First-principles data

In2SrTe6W [P-3m1]; DFT (r2SCAN) (remark: the magnetic order is undecided); largest atomic moment: 1.90 μB; magnetisation: 0.07 T; size of the spin polarisation at Fermi level: 79 %; lead of parallel spins over the best other order: 0.0 meV per magnetic atom
NdNiO2 [P4/mmm]; DFT (r2SCAN); formation energy: -2.38 eV/atom
LiNi2O4 [Imma]; r2SCAN+U; calculated least direct gap: 0.85 eV
FeOCl2 [Immm]; r2SCAN+U+rVV10; volume: 18.9 Å³/atom
Co3Ir [P6_3/mmc]; DFT (r2SCAN); volume: 11.8 Å³/atom
ordered Ga1.5Al0.5O3 [P-1]; hybrid DFT (HSE06); calculated band gap: 4.63 eV [measured: Ga1.5Al0.5O3 (alloy, monoclinic beta, C2/m): band gap = 5.15 eV (film, XPS energy loss onset)]
Bi4O6S4 [P1]; r2SCAN+rVV10; density: 7.16 g/cm³; energy above competing phases: 70 meV/atom; cohesive energy: 3.92 eV/atom
GeIn2MgO6 [R3]; r2SCAN+U; density: 6.29 g/cm³